Computed values

[PET-OMAD-S (machine-learned potential)] WTiO4 (space group Pmn2_1), (001)-plane biaxial strain: -1%: strain-induced change in total energy = 1.612 meV/atom, average in-plane stress (tensile positive) = -2.345 GPa
[vdW-DF-cx] VTiTe4 (space group P2/m) (remark: doubtful: it includes the strain energy of another functional's geometry): formation energy = -0.49 eV per atom
[GW (G₀W₀@PBE)] WMoS3Se (space group P3m1), +1.5% biaxial strain in the (0001) plane: calculated band gap = 1.20 eV
[r²SCAN+SOC] VW3 (space group Cmmm): formation energy = -0.05 eV per atom
[PET-MAD-S 1.6 (machine-learned potential)] CdSb4 (space group P21/c): volume per atom = 32.7 Å³/atom
[GGA-PBE] CdMnSSe (space group P3m1), NM calculation: volume per atom = 22.2 Å³/atom
[GGA-PBEsol] ordered In0.5Ga0.5N (space group P6_3mc), at 2 GPa: volumetric change = -1.232 %
[GGA-PBEsol] Yb2RbTlS2Se2 (space group R3m), (0001)-plane biaxial strain: -2.4% (remark: doubtful): density of states within about 0.2 eV of the Fermi energy = 1.537 states/eV per atom, strain-induced change in total energy = 6.499 meV/atom
[MACE-MPA-0+D3(BJ) (machine-learned potential)] β-Si3N4 (space group P6_3/m), (0001)-plane biaxial strain: +2.4% (remark: without LO-TO splitting): ω_max(Γ) = 944 cm-1 [measured: unstrained Si3N4 (P63/m): highest zone-centre phonon 1047 cm⁻¹ (Raman)]
[rSCAN] ordered In0.4Al0.6As0.2Sb0.8 (space group Imm2) (remark: doubtful: it includes the strain energy of another functional's geometry): formation energy = -0.28 eV per atom
[GGA-PBE] ordered Ru2Si0.5Ge0.5 (space group P-6m2): density of states within about 0.2 eV of the Fermi energy = 1.275 states/eV per atom, spin polarization around the Fermi energy = -35.46 %, max. atomic spin moment m_s = 0.669 μ_B
[r²SCAN] ordered Ge0.5Si0.5O2 (space group P6_3), (0001)-plane biaxial strain: -1.5%: calculated smallest direct gap = 4.947 eV